Relaxed structures from a DFT study of GaP (F-43m) with Ge on 1.56% of the P sites (3.9×10²⁰ cm⁻³); periodic array of neutral dopants, at the undoped r2SCAN lattice

They can include metastable forms, forms that only their symmetry keeps from distorting, and reference structures, such as a clean host or a free molecule. Many lattices were held, and may come from another functional.

A doped cell (64 Ga, 1 Ge and 63 P atoms), relaxed in r2SCAN on the undoped crystal's lattice:
128
Lattice="0 10.904 10.904 10.904 0 10.904 10.904 10.904 0" pbc="T T T"
Ga 2.735 2.735 0.002
Ga 5.443 5.443 0.002
P 1.377 1.377 1.355
P 4.089 4.089 1.367
P 6.801 6.801 1.355
Ge 9.541 9.541 1.363
Ga 5.452 2.726 2.729
Ga 2.726 5.452 2.729
Ga 8.178 5.459 2.725
Ga 5.459 8.178 2.725
Ga 13.623 10.903 2.725
Ga 10.903 13.623 2.725
P 4.088 1.362 4.088
P 1.362 4.088 4.088
P 6.816 4.09 4.088
P 4.09 6.816 4.088
P 9.549 6.801 4.103
P 6.801 9.549 4.103
P 12.281 9.533 4.103
P 9.533 12.281 4.103
Ga 8.178 8.178 5.445
Ga 10.903 10.903 5.445
Ga 5.452 0.003 5.452
Ga 2.725 2.725 5.451
Ga 8.175 2.726 5.452
Ga 10.902 5.443 5.461
Ga 0.003 5.452 5.452
Ga 5.453 5.453 5.451
Ga 2.726 8.175 5.452
Ga 13.639 8.18 5.461
Ga 5.443 10.902 5.461
Ga 8.18 13.639 5.461
P 6.816 1.362 6.816
P 4.089 4.089 6.815
P 9.537 4.089 6.815
P 1.362 6.816 6.816
P 6.816 6.816 6.814
P 12.267 6.815 6.815
P 4.089 9.537 6.815
P 9.541 9.541 6.812
P 14.993 9.545 6.815
P 6.815 12.267 6.815
P 12.266 12.266 6.814
P 9.545 14.993 6.815
Ga 5.453 2.725 8.179
Ga 10.902 2.735 8.169
Ga 2.725 5.453 8.179
Ga 8.175 5.452 8.178
Ga 13.629 5.453 8.179
Ga 5.452 8.175 8.178
Ga 10.903 8.179 8.177
Ga 16.347 8.18 8.169
Ga 2.735 10.902 8.169
Ga 8.179 10.903 8.177
Ga 13.63 10.907 8.178
Ga 19.082 10.903 8.185
Ga 5.453 13.629 8.179
Ga 10.907 13.63 8.178
Ga 8.18 16.347 8.169
Ga 10.903 19.082 8.185
P 9.549 1.377 9.527
P 6.816 4.088 9.542
P 12.267 4.089 9.541
P 4.088 6.816 9.542
P 9.541 6.814 9.54
P 14.992 6.815 9.541
P 1.377 9.549 9.527
P 6.814 9.541 9.54
P 12.268 9.541 9.54
P 17.705 9.533 9.527
P 4.089 12.267 9.541
P 9.541 12.268 9.54
P 14.994 12.266 9.542
P 6.815 14.992 9.541
P 12.266 14.994 9.542
P 9.533 17.705 9.527
Ga 5.452 5.452 10.901
Ga 10.903 5.451 10.905
Ga 8.178 8.178 10.904
Ga 13.631 8.179 10.905
Ga 5.451 10.903 10.905
Ga 10.904 10.904 10.904
Ga 16.363 10.903 10.904
Ga 8.179 13.631 10.905
Ga 13.63 13.63 10.901
Ga 19.082 13.623 10.904
Ga 10.903 16.363 10.904
Ga 13.623 19.082 10.904
P 9.541 4.086 12.267
P 6.814 6.814 12.267
P 12.268 6.814 12.267
P 4.086 9.541 12.267
P 9.541 9.541 12.267
P 14.996 9.541 12.267
P 6.814 12.268 12.267
P 12.268 12.268 12.267
P 17.705 12.281 12.275
P 9.541 14.996 12.267
P 14.993 14.993 12.263
P 12.281 17.705 12.275
Ga 8.179 5.451 13.629
Ga 5.451 8.179 13.629
Ga 10.904 8.178 13.63
Ga 8.178 10.904 13.63
Ga 13.631 10.903 13.629
Ga 19.065 10.921 13.647
Ga 10.903 13.631 13.629
Ga 16.347 13.639 13.628
Ga 13.639 16.347 13.628
Ga 10.921 19.065 13.647
P 9.541 6.814 14.994
P 6.814 9.541 14.994
P 12.268 9.541 14.994
P 9.541 12.268 14.994
P 14.992 12.267 14.993
P 12.267 14.992 14.993
P 17.719 14.993 14.993
P 14.993 17.719 14.993
Ga 8.179 8.179 16.357
Ga 10.903 10.903 16.357
Ga 13.629 13.629 16.355
Ga 16.357 16.357 16.355
P 9.541 9.541 17.722
P 12.267 12.267 17.718
P 14.993 14.993 17.719
P 17.719 17.719 17.718
Ga 10.921 10.921 21.791
Ga 19.065 19.065 21.791
